DFT results

TcRuHf4Ba5KO18 (P2/m) was studied in hybrid DFT (HSE06), where its volume equals 13.8 Å3/atom.
MoMn3N4 (P-43m) was studied in DFT (r2SCAN), where its volume equals 12.2 Å3/atom.
RhW3P2 (Imm2) was studied in r2SCAN+rVV10, where its volume equals 14.6 Å3/atom.
AlAgV2 (P4/mmm) was studied in DFT (r2SCAN), where its volume equals 15.1 Å3/atom.
Within r2SCAN+U, Ti3SiO6 (P1) is found to have a volume of 10.8 Å3/atom.
WFeBi2 (P-3m1) was studied in r2SCAN+rVV10, where its volume equals 22.5 Å3/atom.
RuO7N2 (P-1) was studied in r2SCAN+rVV10, where its volume equals 13.0 Å3/atom.
NH4CuF3 (Fdd2) was studied in r2SCAN+rVV10, where its volume equals 8.6 Å3/atom.
Mn2CoO5 (P21) was studied in r2SCAN+U, where its volume equals 10.3 Å3/atom.
Within r2SCAN+rVV10, ZrFe2S7 (Cm) is found to have a volume of 20.2 Å3/atom.
RhC2O5 (Pca21) was studied in HSE06+D3, where its volume equals 13.5 Å3/atom.
Within DFT (r2SCAN), MoYBO6 (P21) is found to have a volume of 11.7 Å3/atom.
Heusler Cu2ZrAl (Fm-3m) was studied in DFT (r2SCAN), where its volume equals 14.9 Å3/atom.
Within r2SCAN+rVV10, ScCsGeI6 (F-43m) is found to have a volume of 44.0 Å3/atom.
Within DFT-PBEsol, Pd4NiCoSi3 (Amm2) is found to have a volume of 13.0 Å3/atom.
Zr5Ge3 (I4/mcm) was studied in DFT (r2SCAN), where its volume equals 19.8 Å3/atom.
Within DFT (r2SCAN), PtGeO3 (P21/c) is found to have a volume of 10.5 Å3/atom.
Sn2AlCuAs4 (I-4) was studied in DFT (r2SCAN), where its volume equals 24.8 Å3/atom.
Ge4As2S (R-3m) was studied in r2SCAN+rVV10, where its volume equals 19.7 Å3/atom.
Fe8TmSi4 (I4/mmm) was studied in DFT (r2SCAN), where its volume equals 12.6 Å3/atom.
RhAs4 (Ia-3d) was studied in r2SCAN+rVV10, where its volume equals 20.4 Å3/atom.
Mn3Sc2Si (C2) was studied in DFT (r2SCAN), where its volume equals 16.4 Å3/atom.
Experimentally, CuSO4·5H2O (P-1) has a volume of 8.72 Å³/atom (diffraction). chalcanthite (CuSO4·5H2O) was studied in r2SCAN+rVV10, where its volume equals 8.3 Å3/atom.
Within r2SCAN+U, FeMnF6 (C2/c) is found to have a volume of 12.6 Å3/atom.
SiO (P2221) was studied in DFT (r2SCAN), where its volume equals 15.7 Å3/atom.
Within r2SCAN+U, BaCuFeF6 (P212121) is found to have a volume of 14.8 Å3/atom.
RuFe3O6 (Ia-3) was studied in r2SCAN+U, where its volume equals 10.6 Å3/atom.
Ir2NiO5 (Cmcm) was studied in r2SCAN+U, where its volume equals 11.2 Å3/atom.
Within DFT (r2SCAN), HfAg2O3 (P31m) is found to have a volume of 15.2 Å3/atom.
Within r2SCAN+rVV10, BiGeS4 (P-1) is found to have a volume of 25.1 Å3/atom.
GaCdAsO (P1) was studied in r2SCAN+rVV10, where its volume equals 18.4 Å3/atom.
Within r2SCAN+U, TiPtF4 (P21/c) is found to have a volume of 13.4 Å3/atom.